Simulation summary

Calculations on Sn3GeSi2N8 (Pm) (-1.6% biaxial strain in the (010) plane) with SevenNet-0 (machine-learned potential) yield a volume of 13.8 Å³/atom.

Calculations on In3P2As (I-4m2) with PBE yield a lattice constant a of 4.268 Å, a lattice constant c of 18.07 Å, a density of 4.858 g/cm³ and a mean distance to the nearest neighbour of 2.601 Å.

With PET-OMat-S (machine-learned potential), we obtain for cadmium nickel telluride (CdNiTe2) (R-3m) a formation energy of -0.16 eV/atom.

Calculations on tungsten oxide (WO3) (P-421m) (-1.5% biaxial strain in the (001) plane) with PBE yield an energy relative to the unstrained cell of 4.605 meV/atom and a mean in-plane stress, positive in tension of -3.622 GPa.

Calculations on barium magnesium phosphide (BaMg2P2) (P-3m1) (+1.5% biaxial strain in the (0001) plane) with PBEsol (remark: without LO-TO splitting) yield a highest zone-center phonon of 303 cm-1.

When KLaTiO4 (P4/nmm) at ambient pressure is measured, the band gap is 4.09 eV (powder). With B3LYP, we obtain for Ruddlesden–Popper KLaTiO4 (at 7.5 GPa) a computed band gap of 4.48 eV.

With PBE+D3(BJ), we obtain for SnSi4C5 (P3m1) a volume of 11.4 Å³/atom.

Calculations on lead iron chromium oxide (Pb3Fe2CrO8) (P21) with PBE+U yield a volume of 13.8 Å³/atom.

Experimentally, RbF (Fm-3m) has a band gap of 10.3 eV. Calculations on rubidium fluoride (RbF) (F-43m) with GW (G₀W₀@PBE) yield a computed smallest direct gap of 8.425 eV.

With WC, we obtain for cesium indium oxide (CsInO2) (P63/mmc) (at 16 GPa) a hole mass (harmonic mean over directions) of 1.021 m_e.

With PBEsol, we obtain for indium aluminum phosphide (In2Al5P7) (I-4m2) a volume of 21.8 Å³/atom.

Calculations on cerium yttrium iridium boride (CeYIr6B4) (P6/mmm) with r²SCAN yield a magnetic moment of 0.04 μB/atom.

Calculations on NaZnHBr2 (Pmmm) (at 5 GPa) with MACE-MPA-0 (machine-learned potential) yield a volume of 18.1 Å³/atom.

Calculations on ReSSe (P63mc) with r²SCAN (remark: doubtful: it includes the strain energy of another functional's geometry) yield a formation energy of -0.20 eV/atom.

Calculations on AgCuAl2 intermetallic (P-6m2) with EAM (force field) (remark: doubtful: it relaxed to a cell whose proportions differ from the given one's by over 8%) yield a bulk modulus of 103 GPa.

Calculations on cadmium zinc sulfide (CdZn3S4) (P3m1) (-2.4% uniaxial strain along [1-100]) with Stillinger-Weber (force field) yield a volume of 20.8 Å³/atom.

Calculations on Ta5C2N3 (R-3m) with PBE yield a density of 14.65 g/cm³, a mean distance to the nearest neighbour of 2.202 Å, a lattice constant a of 3.130 Å, a lattice constant c of 38.89 Å and a mean distance from the Ta site to its 6 nearest neighbours of 2.225 Å.

Experimentally, BeO (P63mc) has a band gap of 10.6 eV. Calculations on beryllium oxide (BeO) (P42/mnm) with GW (G₀W₀@PBE) yield a computed band gap of 9.96 eV.

Calculations on monoclinic ZnWO4 (-0.5% biaxial strain in the (001) plane) with PBE yield a longest distance from W to its first shell of neighbours of 2.147 Å and a strain normal to the (001) plane of 0.405 %.

Calculations on TiSO5 (Pnma) with r²SCAN+D3(BJ) (remark: doubtful) yield an electron effective mass of 1.16 m_e.

With PBE, we obtain for In3Bi (Fm-3m) a volume of 29.9 Å³/atom.

With PET-OMAD-S (machine-learned potential), we obtain for Cu2TaNbS6 (Pmc21) (-0.8% uniaxial strain along [010]) a volume of 18.9 Å³/atom.

Calculations on SnSiO4 (Pc) (+2% biaxial strain in the (001) plane, other dimensions held) with r²SCAN yield a mean distance to the nearest neighbour of 1.734 Å, a shortest distance from Sn to its first shell of neighbours of 1.923 Å and a longest distance from Sn to its first shell of neighbours of 2.183 Å.

With SevenNet-l3i5 (machine-learned potential), we obtain for SnZn2Se2Te (P-3m1) a bulk modulus of 54 GPa.

With revPBE+D3(BJ), we obtain for AuIn intermetallic (P4/mmm) a volume of 19.9 Å³/atom.

Calculations on lead hafnium oxide (PbHfO3) (P4mm) with AM05 (remark: doubtful: it includes the strain energy of another functional's geometry) yield a formation energy of -2.52 eV/atom.

With PBE+D3(BJ), we obtain for Mo3ReS4Se4 (P3m1) (-0.75% biaxial strain in the (0001) plane) a strain normal to the (0001) plane of 0.294 %.

With MACE-MPA-0 (machine-learned potential), we obtain for Co2Fe3 intermetallic (R-3m) a formation energy of 0.07 eV/atom.

Calculations on cesium rubidium nickel fluoride (CsRb2Ni3F9) (R-3m) with r²SCAN yield a largest spin moment on one atom of 1.740 μB.

With WC, we obtain for SrIrCd4 (Pmma) a density of states within about 0.4 eV of the Fermi level of 0.442 states/eV per atom.

Calculations on CdHgSSe (P3m1) (+0.8% uniaxial strain along [0001]) with MACE-MPA-0 (machine-learned potential) (remark: without LO-TO splitting) yield a highest zone-center phonon of 234 cm-1.

When Mg2Ni (P6222) is measured, the formation enthalpy is -39.57 kJ/mol, or -0.1367 eV/atom (calorimetry). With PBE, we obtain for hexagonal Mg2Ni (P6222) a formation energy of -0.18 eV/atom.